Simulation summary

When the V-W compound VW3 [No. 71] is calculated with DFT-r2SCAN, the mean atomic volume is 15.3 Å^3/atom.
When L10 NiPt [P4/mmm] is calculated with PET-OMat-S (machine-learned potential), the mean atomic volume is 13.3 Å^3/atom.
When B2AsP [P-4m2] (3 + 3 superlattice) is calculated with DFT-HSE06, the mean atomic volume is 12.5 Å^3/atom.
When DyH3 (dysprosium hydride) [No. 194] is calculated with DFT-r2SCAN, the mean atomic volume is 9.5 Å^3/atom.
In experiments on SnSb (Fm-3m), the volume is 28.79 Å³/atom (diffraction). When SnSb (tin antimonide) [No. 53] (4 + 4 superlattice) is calculated with DFT-r2SCAN, the mean atomic volume is 28.4 Å^3/atom.
When Pd2Pb2SeS [Pc] (2 + 2 superlattice) is calculated with DFT-PBEsol, the mean atomic volume is 20.9 Å^3/atom.
When Sr2H2O2ClBr [No. 156] is calculated with DFT-r2SCAN, the mean atomic volume is 19.4 Å^3/atom.
When Cs2NiRhS4 (cesium nickel rhodium sulfide) [No. 10] (1 + 1 superlattice) is calculated with DFT-PBEsol, the mean atomic volume is 21.2 Å^3/atom.